DFT results

Crystal & Symmetry & System & observed & Theory & Computed band gap [eV] \\
\hline
zirconium(III) nitride & P$\bar{6}$2m & in the unit cell of ZrO & unstrained ZrN (Fm-3m): band gap = 0 eV (a metal, no gap) & TM & 0.00 \\
Ga$_2$InAlAs$_3$Sb & Amm2 & - & - & HSE06 hybrid DFT & 0.32 \\
RhBiI$_6$ & C2 & -2.25% strain applied along the [100] axis & - & r²SCANh & 1.81 \\
Sn5S4Te & C2/m & - & - & HSEsol & 0.00 \\